tetragonal Ca1 Co2 Si2 (P4/nmm, #129) was studied in r2SCAN, where its modulus of elasticity in shear equals 61 GPa and its Young's modulus E equals 158 GPa.

Within HISS, BeO (R3m) is found to have a theoretical bandgap energy Eg from HISS of 10.84 eV and a theoretical difference between the lowest direct and fundamental band gaps (E_dir − Eg) in HISS of 0.00 eV. In experiments on BeO (wurtzite, P63mc), the band gap is 10.6 eV.

Within r2SCAN, the orthorhombic barium cerate (121) surface (Imma, #74) is found to have a surface energy σ of 0.86 J m-2.

Within r2SCAN, the trigonal Al8 P6 Te3 (10-10) surface (P3m1, #156) is found to have a surface energy σ of 0.64 J m-2.

Ca6Hf13N19 (R-3) was studied in r2SCAN, where its modulus of elasticity in shear equals 161 GPa and its Young's modulus E equals 386 GPa.

Within r2SCAN, orthorhombic Ir1 Se3 Sm1 (Pnma, #62) (remark: 4f levels left out) is found to have a theoretical smallest valence-to-conduction band separation at the same k-point of 0.83 eV and a theoretical energy gap including spin-orbit interaction of 0.77 eV.

the monoclinic Co2 Ge1 Si1 Ta2 (001) surface (P2₁/m, #11) (no spin) was studied in r2SCAN, where its surface energy σ equals 2.47 J m-2.

Within r2SCAN, Hf (P6/mmm) is found to have a density of 13.44 g/cm³, a signed distance to the hull of all other phases (positive above) of 34 meV/atom, a cohesive energy of 6.33 eV/atom and a D(EF) of 0.67 per eV per atom. As measured, Hf (P63/mmc) has a cohesive energy of 619 kJ/mol (atomisation enthalpy). As measured, Hf (hexagonal, P63/mmc) has a density of 13.31 g/cm³ (298 K).

orthorhombic Mn3 Ni5 (Cmmm, #65) was studied in r2SCAN, where its atomic volume equals 11.5 A^3/atom.

Within r2SCAN, orthorhombic Al2 Ga1 N3 (Cmc2₁, #36) is found to have an electron effective mass of 0.30 m₀.

triclinic H1 O5 Ti1 V1 (P-1, #2) was studied in r²SCAN+U+rVV10, where its ΔEf equals -2.40 eV/atom.

orthorhombic La2 O6 U1 (P2₁2₁2₁, #19) was studied in r2SCAN, where its atomic volume equals 16.3 A^3/atom.

Within r²SCAN+rVV10, hexagonal Al3 Zn13 (P-6m2, #187) is found to have a density of 6.63 g/cm³, a signed distance to the hull of all other phases (positive above) of 58 meV/atom, a cohesive energy of 2.01 eV/atom and a D(EF) of 0.32 per eV per atom.

Within r²SCAN+rVV10, triclinic Al1 Ga1 Te2 (P-1, #2) is found to have a theoretical band gap of 1.60 eV.

The (0001) surface of V3Re4N5 (P-6m2) was studied in PBEsol, where its vacuum work function equals 5.89 eV.

tetragonal Ba2 O5 P1 Rb1 (I4/mcm, #140) was studied in HSE06, where its theoretical band gap equals 4.38 eV.

Zr3O3N2 (Cc) was studied in r2SCAN, where its atomic volume equals 14.5 A^3/atom.

the tetragonal Cs3 P2 Ru4 Si2 Y1 (001) surface (P4/nmm, #129) was studied in r²SCAN+rVV10, where its surface energy σ equals 0.10 J m-2.

Within r²SCAN+rVV10, monoclinic B4 Ba6 Ge3 N4 (Pm, #6) is found to have a modulus of elasticity in shear of 27 GPa and a Young's modulus E of 67 GPa.

Within HSEsol, Cu3TaTe2Se2 (Cmm2) is found to have a theoretical band gap of 1.86 eV.

Within r2SCAN, the (110) surface of MgPt (P4/mmm) is found to have a vacuum work function of 4.09 eV.

cubic Al5 Bi3 O12 (Ia-3d, #230) was studied in r2SCAN, where its net spin moment equals 0.00 μB/atom.

TiPt5Si (P4/mmm) was studied in r2SCAN, where its modulus of elasticity in shear equals 104 GPa and its Young's modulus E equals 273 GPa.

rhombohedral In3 O12 Tl3 W1 (R3, #146) was studied in r2SCAN, where its ΔEf equals -1.52 eV/atom.